hexagonal LaCl3 (P63/m) / PBE (remark: without LO-TO splitting) / highest Γ-point phonon frequency 240 cm⁻¹; vs expt.: highest zone-centre phonon = 217 cm⁻¹ (Raman scattering)
monoclinic AgCuK$_4$P$_2$ (C2/m), +1.5% biaxial strain in the (100) plane, other dimensions held / PBEsol / theoretical bandgap energy 1.12 eV
monoclinic Ni$_2$CoRuSi$_8$ (P2/m), -3% biaxial strain in the (001) plane, other dimensions held / LDA (remark: doubtful) / elastic strain energy 33.61 meV per atom
monoclinic PtTiS$_4$ (P2/m) / r²SCAN+D3(BJ) / harmonic mean of the directional hole effective masses 0.589 m_0
HfSiO4 (Cmmm), at 3 GPa / PBEsol / unit-cell edge length c 2.947 Å / volumetric mass density 7.398 g/cc / average nearest-neighbor distance 1.848 Å; vs expt.: HfSiO4 (hafnon, I41/amd) at ambient pressure: density = 6.97 g/cm³ (calculated from X-ray cell, synthetic)
hexagonal V$_3$ScAs$_5$ (P$\bar{6}$2m), at 6 GPa / r2SCAN / net magnetic moment μ 0.34 μ_B/atom
trigonal ZrSSe (P3m1) / optB88-vdW (remark: without LO-TO splitting) / highest Γ-point phonon frequency 302 cm⁻¹
cubic Fe$_4$ZrY (F$\bar{4}$3m) / PBEsol / theoretical bandgap energy 0.00 eV
monoclinic GeSi$_2$ (C2/c), -1.2% biaxial strain in the (001) plane / GFN1-xTB (tight binding) / elastic strain energy 3.611 meV per atom / direction-averaged in-plane stress σ$_{ip}$ (positive for tension) -2.144 GPa
demicheleite-(I) (BiSI) (Pnma), -3% uniaxial strain along [100] / rev-vdW-DF2 / harmonic mean of the directional hole effective masses 1.131 m_0 / elastic strain energy 3.030 meV per atom / σ (uniaxial, tension positive) -1.022 GPa
tetragonal Fe$_3$Co (P4/mmm), +1.5% biaxial strain in the (001) plane / EAM (force field) / V/N 11.6 Å^3/atom
orthorhombic AlAg$_6$As (Pmm2) / r²SCAN+rVV10 (remark: doubtful: it includes the strain energy of another functional's geometry) / E$_f$ 0.04 eV atom⁻¹
LaSc2N3 (P-3m1), on the lattice of YSc2N3 / PBEsol (remark: doubtful) / density of states N(E) averaged over approximately E$_F$ ± 0.2 eV 0.075 states/eV per atom
monoclinic GaAlN$_2$ (Cm) / r2SCAN (remark: doubtful: it includes the strain energy of another functional's geometry) / E$_f$ -1.10 eV atom⁻¹
trigonal Sn$_3$STe$_2$ (P3m1), P3m1 order with 17% unlike pairs / LDA / density of states N(E) averaged over approximately E$_F$ ± 0.4 eV 0.109 states/eV per atom / energy relative to the P$\bar{3}$m1 ordering with 33% unlike pairs 0.827 meV per atom
cubic ZrC (Fm$\bar{3}$m), on the lattice of TaC / PBE (remark: doubtful) / elastic tensor component C$_{11}$ 818.7 GPa; vs expt.: unstrained ZrC (Fm-3m): C11 = 470 GPa (roughly, at room temperature, from phonon dispersion curves)